DFT results

compound, symmetry, system, functional, result, experimental value
rhombohedral scandium potassium sulfide (ScKS2), "R-3m, #166", -, r2SCAN, volumetric mass density 2.668 g/cm^3; nearest-neighbor distance averaged over all atoms 2.749 Å; unit-cell parameter a 3.831 Å; lattice constant c 21.77 Å; average K-site bond length (6 nearest neighbors) 3.138 Å, "a = 3.811, c = 21.719 Å (292 K, diffraction)"
triclinic ordered LiIn0.5Ga0.5Se0.5Te1.5, "P1, #1", pressurized to 6 GPa, r2SCAN, volumetric mass density 6.092 g/cm^3; nearest-neighbor distance averaged over all atoms 2.580 Å; average distance from the Li site to its first coordination shell 2.811 Å, -